- PbPd2O3 [No. 65], at 8 GPa: DFT-PBEsol volume 13.1 Å³ per atom
- In2GaAlO6 [R3]: DFT-PBEsol bulk modulus 195 GPa
- KLiH2S2 [No. 115]: BLYP (remark: doubtful) hole mass (harmonic mean over directions) 1.198 m_e
- PtSSe, sheet: HSE03 (remark: doubtful) ionization potential 6.12 eV
- SnWO5 [No. 31]: DFT-PBE volume 14.5 Å³ per atom
- HTT La2NiO4: DFT-PBEsol density of states within about 0.2 eV of the Fermi level 0.468 states/eV per atom, spin polarisation near the Fermi level -68.61 %, largest spin moment on one atom 0.592 μB [experiment: La2NiO4 (phase not stated): ordered moment = 1.68 μB (for Ni, neutron diffraction)]
- Au4In7Sb [No. 38], uniaxially strained by +3% along [010], zero transverse strain: vdW-DF2 (remark: doubtful) density of states within about 0.4 eV of the Fermi level 0.340 states/eV per atom
- ferroelectric lithium metatantalate [No. 161]: WC volume 10.6 Å³ per atom [experiment: volume = 10.56 Å³/atom (diffraction)]
- scandium orthotantalate [No. 14], under biaxial strain of -1.2% in the (001) plane: DFT-PBE energy relative to the unstrained cell 3.486 meV/atom, mean in-plane stress, positive in tension -3.588 GPa
- Hf3Mo3C2N4 [P3m1], +1.5% biaxial strain in the (11-20) plane: DFT (LDA) lattice constant a 2.995 Å, lattice constant c 17.20 Å, density 11.37 g/cm³, mean distance to the nearest neighbour 2.212 Å, shortest distance from C to its first shell of neighbours 2.174 Å, longest distance from C to its first shell of neighbours 2.322 Å
- Mg2AgCd [No. 225], at 8 GPa: DFT-r2SCAN lowest optical phonon at the zone centre (negative if imaginary) 103.0 cm⁻¹
- ScGe2SbTe5 [No. 156]: DFT (LDA) volume 27.8 Å³ per atom
- TaNb2C3 [Immm], -2.25% uniaxial strain along [001]: DFT-r2SCAN density of states within about 0.2 eV of the Fermi level 0.323 states/eV per atom, energy relative to the unstrained cell 9.389 meV/atom, uniaxial stress, positive in tension -12.13 GPa
- MgAuGa [P-62m], +1% biaxial strain in the (11-20) plane: DFT-r2SCAN density of states within about 0.2 eV of the Fermi level 0.283 states/eV per atom, energy relative to the unstrained cell 1.537 meV/atom, mean in-plane stress, positive in tension 1.452 GPa
- MoAg [No. 65]: DFT-PBEsol density of states within about 0.2 eV of the Fermi level 0.653 states/eV per atom, mean Fermi velocity 5.914 10⁵ m/s
- niobium mononitride [No. 186]: r²SCAN+rVV10 density of states within about 0.2 eV of the Fermi level 0.252 states/eV per atom, mean Fermi velocity 3.639 10⁵ m/s